Simulation summary

## MgCd4Te5 (I-4m2)
PET-OMat-S (machine-learned potential) results
polycrystalline shear modulus in the Voigt-Reuss-Hill approximation: 12.80 GPa
E_Hill: 34.17 GPa
elastic stiffness c11: 55.22 GPa
elastic stiffness c12: 19.01 GPa
elastic stiffness c13: 29.23 GPa
elastic stiffness c33: 44.22 GPa

## CoAgCu₂ (P2, No. 3)
EAM (force field) results
polycrystalline shear modulus in the Voigt-Reuss-Hill approximation: 30.73 GPa
E_Hill: 85.24 GPa
ν (Hill average): 0.387
vL (polycrystal): 4.265 km/s
aggregate shear-wave velocity VS: 1.831 km/s
Debye temperature (elastic): 259.9 K

## AlCu₂InO₄ (C2/m, No. 12)
MACE-MPA-0 (machine-learned potential) results
polycrystalline shear modulus in the Voigt-Reuss-Hill approximation: 51.74 GPa
E_Hill: 138.3 GPa
ν (Hill average): 0.336
vL (polycrystal): 6.111 km/s
aggregate shear-wave velocity VS: 3.036 km/s
Debye temperature (elastic): 439.3 K

## lithium thiogallate (R3̄m, No. 166)
PBEsol results
polycrystalline shear modulus in the Voigt-Reuss-Hill approximation: 42.68 GPa
E_Hill: 104.2 GPa
elastic stiffness c11: 148.3 GPa
elastic stiffness c12: 44.75 GPa
elastic stiffness c13: 23.72 GPa

## SrSn2 (P4332)
PET-MAD-S 1.6 (machine-learned potential) results
polycrystalline shear modulus in the Voigt-Reuss-Hill approximation: 5.09 GPa
E_Hill: 14.62 GPa
elastic stiffness c11: 45.28 GPa
elastic stiffness c12: 33.79 GPa
elastic stiffness c44: 4.70 GPa
ν (Hill average): 0.435

## bct Sn (I4/mmm)
PET-OMat-S (machine-learned potential) results
polycrystalline shear modulus in the Voigt-Reuss-Hill approximation: 7.35 GPa
E_Hill: 20.99 GPa
elastic stiffness c11: 56.61 GPa
elastic stiffness c12: 51.10 GPa
elastic stiffness c13: 31.46 GPa
elastic stiffness c33: 107.5 GPa
experiment: Sn (I41/amd): shear modulus = 18 GPa; Sn (β, I41/amd): Young's modulus = 54 GPa

## NiSiN2 (P3m1)
MACE-MPA-0 (machine-learned potential) results
polycrystalline shear modulus in the Voigt-Reuss-Hill approximation: 53.07 GPa
E_Hill: 142.2 GPa
highest Γ-point phonon frequency of the simulation cell: 655.2 1/cm
ν (Hill average): 0.339
vL (polycrystal): 6.779 km/s
aggregate shear-wave velocity VS: 3.343 km/s

## NiAs-type MgTe (P63/mmc)
PBE results
polycrystalline shear modulus in the Voigt-Reuss-Hill approximation: 20.82 GPa
E_Hill: 54.35 GPa
energy difference ΔE with respect to the wurtzite phase: 46.12 meV/atom

## Fe₂CoPt₃Ni₂ (Pmmm, No. 47)
MACE-MPA-0 (machine-learned potential) results
polycrystalline shear modulus in the Voigt-Reuss-Hill approximation: 99.59 GPa
E_Hill: 259.7 GPa
ν (Hill average): 0.304
vL (polycrystal): 5.076 km/s
aggregate shear-wave velocity VS: 2.695 km/s
Debye temperature (elastic): 379.2 K

## Al4TeSeS2 (Pm)
PET-OMat-S (machine-learned potential) results
polycrystalline shear modulus in the Voigt-Reuss-Hill approximation: 15.01 GPa
E_Hill: 39.11 GPa
ν (Hill average): 0.303
vL (polycrystal): 4.269 km/s
aggregate shear-wave velocity VS: 2.271 km/s
Debye temperature (elastic): 251.8 K

## ordered Mg₀.₅Zn₀.₅Se (Cmmm, No. 65)
SevenNet-l3i5 (machine-learned potential) results
polycrystalline shear modulus in the Voigt-Reuss-Hill approximation: 11.83 GPa
E_Hill: 32.64 GPa
ν (Hill average): 0.380
vL (polycrystal): 3.967 km/s
aggregate shear-wave velocity VS: 1.748 km/s
Debye temperature (elastic): 196.9 K

## InYAl2N4 (Cm)
PET-OMAD-S (machine-learned potential) results
polycrystalline shear modulus in the Voigt-Reuss-Hill approximation: 39.34 GPa
E_Hill: 108.1 GPa
ν (Hill average): 0.373
vL (polycrystal): 6.346 km/s
aggregate shear-wave velocity VS: 2.852 km/s
Debye temperature (elastic): 402.6 K

## GaAl₂As₂Bi (P3m1, No. 156)
PET-OMAD-S (machine-learned potential) results
polycrystalline shear modulus in the Voigt-Reuss-Hill approximation: 26.19 GPa
E_Hill: 67.63 GPa
elastic stiffness c11: 89.25 GPa
elastic stiffness c12: 36.90 GPa
elastic stiffness c13: 31.18 GPa
elastic stiffness c33: 110.3 GPa

## La₃FeAl₂O₉ (Cmmm, No. 65)
MACE-MPA-0 (machine-learned potential) results
polycrystalline shear modulus in the Voigt-Reuss-Hill approximation: 108.1 GPa
E_Hill: 270.2 GPa
ν (Hill average): 0.250
vL (polycrystal): 7.079 km/s
aggregate shear-wave velocity VS: 4.087 km/s
Debye temperature (elastic): 598.9 K

## PbMgSeTe (R3m, No. 160)
PET-MAD-S 1.6 (machine-learned potential) results
polycrystalline shear modulus in the Voigt-Reuss-Hill approximation: 23.94 GPa
E_Hill: 61.27 GPa
elastic stiffness c11: 77.75 GPa
elastic stiffness c12: 31.92 GPa
elastic stiffness c13: 31.22 GPa
elastic stiffness c33: 73.38 GPa

## BaAl₂PbO₆ (P4/mmm, No. 123)
MACE-MPA-0 (machine-learned potential) results
polycrystalline shear modulus in the Voigt-Reuss-Hill approximation: 50.18 GPa
E_Hill: 133.4 GPa
elastic stiffness c11: 168.6 GPa
elastic stiffness c12: 127.4 GPa
elastic stiffness c13: 96.35 GPa
elastic stiffness c33: 192.4 GPa

## B1 gallium arsenide
MACE-MPA-0 (machine-learned potential) results
polycrystalline shear modulus in the Voigt-Reuss-Hill approximation: 35.42 GPa
E_Hill: 91.71 GPa
energy difference ΔE with respect to the wurtzite phase: 287.4 meV/atom
experiment: GaAs (F-43m): shear modulus = 46.6 GPa, Young's modulus = 119 GPa (single crystal)

## PbSnS₃ (R3m, No. 160)
PET-OMat-S (machine-learned potential) results
polycrystalline shear modulus in the Voigt-Reuss-Hill approximation: 8.84 GPa
E_Hill: 22.07 GPa
elastic stiffness c11: 71.04 GPa
elastic stiffness c12: 17.65 GPa
elastic stiffness c13: 9.05 GPa
elastic stiffness c33: 5.32 GPa

## hcp Cu (P63/mmc)
EAM (force field) results
polycrystalline shear modulus in the Voigt-Reuss-Hill approximation: 45.02 GPa
E_Hill: 122.2 GPa
elastic stiffness c11: 221.4 GPa
elastic stiffness c12: 127.5 GPa
elastic stiffness c13: 80.80 GPa
elastic stiffness c33: 265.0 GPa
experiment: Cu (Fm-3m): shear modulus = 46 GPa (99.90% pure), Young's modulus = 125 GPa (annealed)

## NiPd (P4/mmm), P4/mmm order with 22% unlike pairs
MEAM (force field) results
polycrystalline shear modulus in the Voigt-Reuss-Hill approximation: 66.15 GPa
E_Hill: 177.7 GPa
elastic stiffness c11: 313.3 GPa
elastic stiffness c12: 112.4 GPa
elastic stiffness c13: 155.9 GPa
elastic stiffness c33: 227.3 GPa

## ordered In₀.₇₅Ga₀.₂₅N (R3m, No. 160)
CHGNet 0.3.0 (machine-learned potential) results
polycrystalline shear modulus in the Voigt-Reuss-Hill approximation: 27.17 GPa
E_Hill: 75.17 GPa
elastic stiffness c11: 146.3 GPa
elastic stiffness c12: 85.49 GPa
elastic stiffness c13: 77.54 GPa
elastic stiffness c33: 198.0 GPa

## low cristobalite (silica)
PBE results
polycrystalline shear modulus in the Voigt-Reuss-Hill approximation: 41.27 GPa
E_Hill: 64.15 GPa
relative energy vs. the P213 polymorph: -2.23 meV/atom
experiment: shear modulus = 39.1 GPa (single crystal, Brillouin scattering), Young's modulus = 65.2 GPa (Hill average of Brillouin-scattering elastic constants)

## Sc2InGaN4 (Cmmm)
PBE results
polycrystalline shear modulus in the Voigt-Reuss-Hill approximation: 116.7 GPa
E_Hill: 287.3 GPa

## CoCu (P-3m1)
MEAM (force field) results
polycrystalline shear modulus in the Voigt-Reuss-Hill approximation: 65.40 GPa
E_Hill: 174.8 GPa
highest Γ-point phonon frequency of the simulation cell: 261.0 1/cm
energy relative to the ordered P63/mmc structure: -56.11 meV/atom